Calculated properties

r2SCAN predicts that MgGaAlO4 (P4122) has an atomic volume of 10 Å³/atom.
HSE06+D3 gives RuW17Se36 (Amm2) (no spin) an atomic volume of 19 Å³/atom.
r2SCAN gives Y2Zn3 (Immm) an atomic volume of 21 Å³/atom.
When CuMnO2 (C2/m) is measured, the volume is 11.38 Å³/atom (diffraction). r2SCAN+rVV10 predicts that CuMnO2 (C2/m) has an atomic volume of 11 Å³/atom.
r2SCAN+rVV10 gives Ca2Sn2O5Cl2 (I4/mmm) an atomic volume of 17 Å³/atom.
When YbNi4P2 (P42/mnm) is measured, the volume is 12.75 Å³/atom (diffraction). r2SCAN gives YbNi4P2 (P42/mnm) an atomic volume of 13 Å³/atom.
r2SCAN+rVV10 gives Pd3S4 (R-3m) an atomic volume of 17 Å³/atom.
r2SCANh predicts that AgHg3Cd8Se12 (P1) has an atomic volume of 29 Å³/atom.
r2SCANh gives PbMg11Zn24O36 (Fmm2) an atomic volume of 12 Å³/atom.
r2SCAN gives WCo2B4 (Immm) an atomic volume of 8 Å³/atom.
In experiments on MgAl2O4 (Fd-3m), the volume is 9.87 Å³/atom (diffraction). r2SCAN gives CaFe2O4-type MgAl2O4 an atomic volume of 9 Å³/atom.
r2SCAN0 predicts that Ca7Mg24ZnO32 (Fmmm) has an atomic volume of 10 Å³/atom.
r2SCAN gives Ta4FeP (P4/mcc) an atomic volume of 16 Å³/atom.
r2SCAN+rVV10 gives NbS3-I an atomic volume of 19 Å³/atom.
r2SCANh gives Lu12NbSb3O28 (C2/m) an atomic volume of 13 Å³/atom.
In experiments on CaCuSb (P63/mmc), the volume is 23.29 Å³/atom (diffraction). r2SCAN+rVV10 gives CaCuSb (P63/mmc) an atomic volume of 23 Å³/atom.
r2SCAN gives Zn3N2 (Ia-3) (without spin polarization) an atomic volume of 12 Å³/atom.
r2SCAN predicts that Na6Ag7 (R-3m) has an atomic volume of 22 Å³/atom.
rev-vdW-DF2 gives 3R-MoSe2 (R3m) an atomic volume of 20 Å³/atom.
r2SCAN gives CaLaGa3O7 (P21) an atomic volume of 14 Å³/atom.
r2SCAN gives Cu2CdGeTe3Se (Cm) an atomic volume of 27 Å³/atom.
r2SCAN predicts that ZrTi2Al (Amm2) has an atomic volume of 18 Å³/atom.
In experiments on Zn2SiO4 (R-3), the volume is 12.46 Å³/atom (diffraction). r2SCAN+rVV10 predicts that Zn2SiO4-III (Pnma) has an atomic volume of 12 Å³/atom.
r2SCAN+rVV10 gives Pd4GeSb (Pnma) an atomic volume of 16 Å³/atom.
r2SCAN predicts that K3BaPt8 (R3m) has an atomic volume of 20 Å³/atom.
r2SCAN predicts that VW4Mo4 (Fmmm) has an atomic volume of 15 Å³/atom.
r2SCAN predicts that La4N (Pm-3m) (without spin polarization) has an atomic volume of 29 Å³/atom.
r2SCAN+rVV10 predicts that Nd5Te7 (C2/m) has an atomic volume of 35 Å³/atom.
r2SCAN+rVV10 gives YAlSe3 (P21/c) an atomic volume of 27 Å³/atom.
In experiments on Co2B (I4/mcm), the volume is 8.85 Å³/atom (diffraction). r2SCAN+rVV10 gives Co2B (I4/mcm) an atomic volume of 9 Å³/atom.
r2SCAN+rVV10 gives Sr3Cu4Ge4 (Immm) an atomic volume of 21 Å³/atom.
r2SCAN predicts that Sc4Ni3Ru (P4/mmm) has an atomic volume of 16 Å³/atom.